Simulation summary

With PET-OMAD-S (machine-learned potential), we obtain for fluorite-type SrCl2 (space group Fm-3m) (at 1.5 GPa) (remark: without LO-TO splitting) a highest zone-center phonon frequency of 190 cm-1.

With LAK, we obtain for AlB2N2P (space group P3m1) a formation energy of -0.67 eV/atom.

Calculations on potassium palladium bromide (K2PdBr4) (space group P4/mmm) with PBE0 yield a computed band gap of 3.26 eV. In the lab, it shows an optical gap of 1.82 eV (single crystal, 8 K, optical absorption).

With GW (G₀W₀@PBE), we obtain for zinc-blende ZnS (space group F-43m) (+0.8% biaxial strain in the (001) plane) a computed band gap of 3.31 eV. Measurements on unstrained ZnS (sphalerite, F-43m) find a band gap of 3.6 eV (at Γ).

With PBEsol, we obtain for Ta (space group Im-3m) (+0.5% biaxial strain in the (001) plane) a phonon-limited resistivity at 300 K of 12.6 μΩ cm. When unstrained Ta (Im-3m) is measured, the resistivity is 13.1 μΩ cm (polycrystal, 293 K, handbook value).

With SCAN, we obtain for sodium telluride (Na2Te) (space group Fm-3m) (+1.6% uniaxial strain along [110]) a computed band gap of 2.60 eV.

With r2SCAN, we obtain for rock-salt HfC (space group Fm-3m) a density of states within about 0.4 eV of the Fermi level of 0.128 states/eV per atom, a Drude plasma energy (mean over directions) of 3.667 eV and a resistivity times mean free path, ρλ (mean over directions) of 28.03 10⁻¹⁶ Ω m².

Calculations on niobium tungsten aluminum carbide (NbWAlC) (space group P63mc) with r2SCAN yield a phonon-limited resistivity at 300 K of 18.7 μΩ cm.

Calculations on stishovite (SiO2) (space group P42/mnm) (+2% uniaxial strain along [110]) with BKS (force field) yield a volume of 7.7 Å³/atom. Measurements on unstrained SiO2 (P42/mnm) find a volume of 7.79 Å³/atom (diffraction).

With PET-OMAD-S (machine-learned potential), we obtain for Cu2ZnGeTe4 (space group I-42m) a volume of 26.8 Å³/atom.

With r2SCAN, we obtain for GaBNP (space group P3m1) (-3% biaxial strain in the (0001) plane) a computed smallest direct gap of 0.755 eV.

With r2SCAN, we obtain for half-Heusler NaZnAs a volume of 20.4 Å³/atom.

Calculations on tantalum silicide (Ta2Si) (space group I4/mcm) with LDA+SOC yield a density of states within about 0.2 eV of the Fermi level of 0.453 states/eV per atom.

Calculations on 3C-SiC (space group F-43m) (-1% uniaxial strain along [001]) with PBEsol yield a volume of 10.3 Å³/atom. When unstrained SiC (F-43m) is measured, the volume is 10.35 Å³/atom (diffraction).

With r2SCAN, we obtain for rock-salt LaSe (remark: without LO-TO splitting) a highest zone-center phonon frequency of 180 cm-1.

Calculations on intermetallic TiTaNb2 (space group Fm-3m) with r²SCAN+SOC yield a volume of 17.7 Å³/atom.